Computed values

MnOs6Ga (space group P-6m2) (on the lattice of MnNi6Ga) was studied in HISS, where its calculated band gap equals 0.0 eV.
Mn3As (space group Cmcm) was studied in r2SCAN meta-GGA (remark: not the ground state), where its volume equals 16 Å³/atom.
TiSeS4 (space group P2/m) was studied in rev-vdW-DF2, where its volume equals 20 Å³/atom.
Within r2SCAN meta-GGA, TiCo5 (space group F-43m) (remark: doubtful) is found to have a magnetic moment of 1.2 μB/atom.
Within HSE06 hybrid DFT, AlN (space group F-43m) (at 3 GPa) is found to have an electron effective mass of 0.36 m_e.
A 2D sheet of As4S3Te3 (-3% biaxial strain in its plane) was studied in DFT-LDA, where its calculated smallest direct gap equals 0.909 eV.
MgY2Ag (space group Fm-3m) was studied in PET-OMat-S (machine-learned potential), where its shear modulus (Hill average) equals 22.28 GPa, its Young's modulus (Hill average) equals 58.24 GPa, its energy relative to the P4/mmm structure equals 36.41 meV/atom, its Poisson's ratio (Hill average) equals 0.307, its longitudinal speed of sound in a polycrystal equals 3.994 km/s and its transverse speed of sound in a polycrystal equals 2.108 km/s.
caesium lead bromide (space group P4/mbm) (-1.2% biaxial strain in the (001) plane) was studied in PET-MAD-S 1.6 (machine-learned potential), where its energy relative to the unstrained cell equals 1.534 meV/atom and its mean in-plane stress, positive in tension equals -0.522 GPa.
Sc2FeAlC (space group P4/mmm) was studied in DFT (PBEsol), where its density of states within about 0.2 eV of the Fermi level equals 0.559 states/eV per atom.
As measured, V4GaS8 (F-43m) has a band gap of 0.2 eV (single crystal, 300 K, extrapolation of the optical conductivity edge). cubic V4GaS8 was studied in LAK, where its calculated band gap equals 0.0 eV.
hafnium triselenide (space group P21/m) (-2% biaxial strain in the (001) plane) was studied in r2SCAN meta-GGA, where its median energy of the optical transitions equals 4.224 eV.
Ba2BiBr (space group R-3m) was studied in HSEsol, where its calculated band gap equals 1.3 eV.
NbRu2Ni (space group P4/mmm) (-2.4% biaxial strain in the (100) plane) was studied in SevenNet-0 (machine-learned potential), where its energy relative to the unstrained cell equals 9.071 meV/atom and its mean in-plane stress, positive in tension equals -4.358 GPa.
Ir4Pt3 (space group Imm2) was studied in DFT (PBEsol), where its volume equals 14 Å³/atom.
PbSn4S5 (space group R-3m) (+2.4% uniaxial strain along [0001]) was studied in DFT (PBEsol), where its energy relative to the unstrained cell equals 2.318 meV/atom and its uniaxial stress, positive in tension equals 1.333 GPa.
BaSrZrTiO6 (space group F-43m) (+4.5% uniaxial strain along [001]) was studied in rigid-ion Morse (force field), where its energy relative to the unstrained cell equals 14.31 meV/atom and its uniaxial stress, positive in tension equals 7.050 GPa.
Within N12, CaLa2PbO6 (space group R-3) is found to have a volume of 15 Å³/atom.
Within rSCAN, BaSrSn4O6 (space group Amm2) (remark: doubtful: it includes the strain energy of another functional's geometry) is found to have a formation energy of -2.0 eV/atom.
Dy2CuGa (space group P4/mmm) was studied in HISS (remark: not the ground state), where its magnetic moment equals 2.6 μB/atom.
W2IrPt (space group Pmmm) was studied in MACE-MPA-0 (machine-learned potential), where its volume equals 15 Å³/atom.
HfTi3O8 (space group Immm) (+1.6% uniaxial strain along [100]) was studied in HSE06 hybrid DFT, where its longest distance from O to its first shell of neighbours equals 2.075 Å and its mean transverse strain equals -0.532 %.
Ba3SSe2 (space group Immm) (+4.5% shear strain between [001] and [100]) was studied in DFT (PBEsol), where its calculated smallest direct gap equals 1.968 eV.
Within SCAN, TaRhAuZn (space group I-4m2) (remark: doubtful: it includes the strain energy of another functional's geometry) is found to have a formation energy of -0.3 eV/atom.
Within RS-DDH, C20H12F2N4O4 (space group C2/c) (+1.5% biaxial strain in the (100) plane, other dimensions held) is found to have a calculated smallest direct gap of 3.776 eV.